DFT results

PBE gives rhombohedral C5 Nb2 V2 W1 [R-3m] ((0001) biaxial strain, ε$_{∥}$ = +2%, ε$_{⊥}$ = 0) a theoretical band-gap energy of 0.0 eV. PBE gives tetragonal ZrOS (uniaxial [110] strain of -3%) a theoretical band-gap energy of 0.7 eV. HSE06 gives trigonal C2 Pb1 Sn1 [P3m1] a theoretical band-gap energy of 0.5 eV. LDA gives cubic Ca3 Cl3 P1 [Pm-3m] a theoretical band-gap energy of 1.5 eV. HSE06 predicts that rhombohedral Al1 Ga2 In2 P5 [R3m] has a theoretical band-gap energy of 1.8 eV. mBJ predicts that monoclinic Ge1 O6 Se2 [P2$_{1}$/c] has a theoretical band-gap energy of 5.7 eV. Experimentally, Ge1 O6 Se2 (P21/c) has a band gap of 5.27 eV (powder, optical diffuse reflectance). optB88-vdW gives monoclinic As1 Mg1 O6 V1 [Cm] (P = 4.5 GPa) a theoretical band-gap energy of 2.1 eV. AM05 gives rhombohedral Cd1 O6 Si2 Zn1 [R3] (uniaxial [1-100] strain of -3%) a theoretical band-gap energy of 3.1 eV. SCAN predicts that NiWO4 [P2/c] (spins alternating (100) planes) has a theoretical band-gap energy of 2.3 eV. As measured, NiWO4 (wolframite, P2/c) has a band gap of 2.97 eV. HSE06 gives orthorhombic Ca2 O6 Sn1 Ti1 [Pmm2] a theoretical band-gap energy of 4.5 eV. LDA predicts that hexagonal Ge2 Ir3 Mo3 Si1 [P-6] has a theoretical band-gap energy of 0.0 eV. HSE06@PBE gives tetragonal O4 Si1 Zr1 [P-4m2] a theoretical band-gap energy of 3.9 eV. As measured, O4 Si1 Zr1 (phase not stated) has a band gap of 6.5 eV (approximate). HSEsol gives rhombohedral Cd2 O6 Sn1 Ti1 [R3] a theoretical band-gap energy of 3.7 eV. PBEsol+D3(BJ) predicts that rhombohedral Br4 Cs6 O1 [R-3c] (biaxially strained by -0.8% in the (0001) plane) has a theoretical band-gap energy of 1.8 eV. r2SCAN+D3(BJ)-ATM gives monoclinic Hf3 S5 Se3 Zr1 [Cm] a theoretical band-gap energy of 0.9 eV. PBE gives MgZnO2 [Pm] a theoretical band-gap energy of 1.8 eV. In the lab, Mg0.5Zn0.5O (alloy) shows a band gap of 4.5 eV (film, metastable solid solution).